## rhombohedral thallium arsenic selenide (Tl3AsSe3) (R3m), uniaxial strain ∥ [1-100]: +0.75%
PET-OMAD-S (machine-learned potential) results
atomic volume: 27.9 A^3/atom
experiment: unstrained Tl3AsSe3 (R3m): volume 28.50 Å³/atom (diffraction)

## tetragonal Ti3Cu4 (I4/mmm)
MS-B86bl results
net spin moment: 0.06 μ_B/atom

## tetragonal SiSn (I-4)
GFN1-xTB (tight binding) results
atomic volume: 26.8 A^3/atom

## orthorhombic Li3NpO4 (Fmmm)
HISS results
net spin moment: 0.25 μ_B/atom

## rhombohedral AgCSe3 (R-3c)
MACE-MPA-0 (machine-learned potential) results
remark: doubtful: it relaxed to a cell whose proportions differ from the given one's by over 8%
formation energy per atom: 0.35 eV/atom

## Ag2PtF6 (P-3m1), on the lattice of K2PtF6
PBEsol results
remark: without LO-TO splitting
top zone-centre optical mode: 564 cm^-1

## monoclinic Tl2HfCl4Br2 (C2/m)
PET-OMat-S (machine-learned potential) results
atomic volume: 33.4 A^3/atom

## orthorhombic SnGeCSi5 (P222), uniaxial strain ∥ [001]: -1.5%
PBEsol results
atomic volume: 18.8 A^3/atom

## tetragonal NbMoW2Ru4Co8 (I4mm)
OFR2 results
near-Fermi-level density of states (DOS, window half-width ≈ 0.4 eV): 0.857 states/eV per atom

## orthorhombic LaZr2Al (Cmcm)
MACE-MPA-0 (machine-learned potential) results
remark: without LO-TO splitting
top zone-centre optical mode: 191 cm^-1

## monoclinic K2TaNbO6 (Cm), uniaxial strain ∥ [001]: +1%
r2SCAN results
remark: doubtful: two programs disagree under PBEsol
longest O bond length in the first coordination shell: 2.153 Å

## tetragonal Zr5Se4 (I4/m), uniaxial strain ∥ [110]: +2%
PET-MAD-S 1.6 (machine-learned potential) results
atomic volume: 22.6 A^3/atom